Computed values

## Na2InGaSe4 (I-42m, tetragonal)
PET-MAD-S 1.6 (machine-learned potential) results
remark: without LO-TO splitting
top optical phonon: 255 cm⁻¹

## Cu2ZnGeTe3S (Cm, monoclinic), +2.4% [010] uniaxial strain
r2SCAN meta-GGA results
remark: without LO-TO splitting
top optical phonon: 300 cm⁻¹

## Ti2Sn (I4/mmm, tetragonal), +1.2% shear deformation between [001] and [100]
DFT (PBEsol) results
remark: without LO-TO splitting
top optical phonon: 265 cm⁻¹

## CaAl2Se4 (I422, tetragonal)
r2SCAN meta-GGA results
remark: without LO-TO splitting
top optical phonon: 427 cm⁻¹

## InAl3PSb3 (Pmm2, orthorhombic)
HSE06 hybrid DFT results
remark: without LO-TO splitting
top optical phonon: 378 cm⁻¹

## WMoRhRu (Pmmm, orthorhombic)
DFT (PBEsol) results
remark: without LO-TO splitting
top optical phonon: 226 cm⁻¹

## CuS (P63mc), -1.2% biaxial strain in the (0001) plane
DFT (PBEsol) results
remark: without LO-TO splitting
top optical phonon: 336 cm⁻¹
experiment: CuS (hexagonal covellite, P63/mmc): highest zone-centre phonon = 474.6 cm⁻¹ (powder, nanostructure, Raman spectroscopy)

## CdZn2Se3 (P3m1, trigonal), 1.5 GPa
Stillinger-Weber (force field) results
remark: without LO-TO splitting
top optical phonon: 333 cm⁻¹

## Cu3Sc3SeS5 (P31m, trigonal)
r2SCAN meta-GGA results
remark: without LO-TO splitting
top optical phonon: 409 cm⁻¹

## Cu2HgSnS2Se2 (C2)
r2SCAN meta-GGA results
remark: without LO-TO splitting
top optical phonon: 322 cm⁻¹

## AuInSTe (I212121, orthorhombic)
r2SCAN meta-GGA results
remark: without LO-TO splitting
top optical phonon: 279 cm⁻¹

## InGa2AlAs4 (P3m1, trigonal)
r2SCAN meta-GGA results
remark: without LO-TO splitting
top optical phonon: 369 cm⁻¹

## BaSrAuP (F-43m, cubic)
DFT-LDA results
remark: without LO-TO splitting
top optical phonon: 159 cm⁻¹

## Cs2CaH4 (I4/mmm)
r2SCAN meta-GGA results
remark: without LO-TO splitting
top optical phonon: 1038 cm⁻¹

## Cd2HgZn3Te6 (P3m1, trigonal)
Stillinger-Weber (force field) results
remark: without LO-TO splitting
top optical phonon: 268 cm⁻¹

## CaBi2SnO6 (R3, rhombohedral), +0.5% [11-20] uniaxial strain
r2SCAN meta-GGA results
remark: without LO-TO splitting
top optical phonon: 621 cm⁻¹

## LuHTeSe (Pm, monoclinic), at the lattice parameters of YHTeSe
r2SCAN+D3(BJ) results
remark: without LO-TO splitting
top optical phonon: 2376 cm⁻¹

## HfIrSn (F-43m, cubic)
r2SCAN meta-GGA results
remark: without LO-TO splitting
top optical phonon: 157 cm⁻¹

## Nb6RhNi (Pm-3)
MACE-MPA-0 (machine-learned potential) results
remark: without LO-TO splitting
top optical phonon: 224 cm⁻¹

## Ba2Ca2Au4As3P (Cm, monoclinic), 2 GPa
r2SCAN meta-GGA results
remark: without LO-TO splitting
top optical phonon: 274 cm⁻¹

## Y4InAl (P-6m2, hexagonal), at the lattice parameters of Sc4InAl
HSE06 hybrid DFT results
remark: without LO-TO splitting
top optical phonon: 317 cm⁻¹

## CsBaF3 (R3c, rhombohedral), at the lattice parameters of FrBaF3
r2SCAN meta-GGA results
remark: without LO-TO splitting
top optical phonon: 367 cm⁻¹

## CsKH2Br4 (I422), on the lattice of CsKH2Cl4
DFT-LDA results
remark: without LO-TO splitting
top optical phonon: 1296 cm⁻¹

## ClF (P21/c, monoclinic), 4.5 GPa
HSE06+D3 results
remark: without LO-TO splitting
top optical phonon: 775 cm⁻¹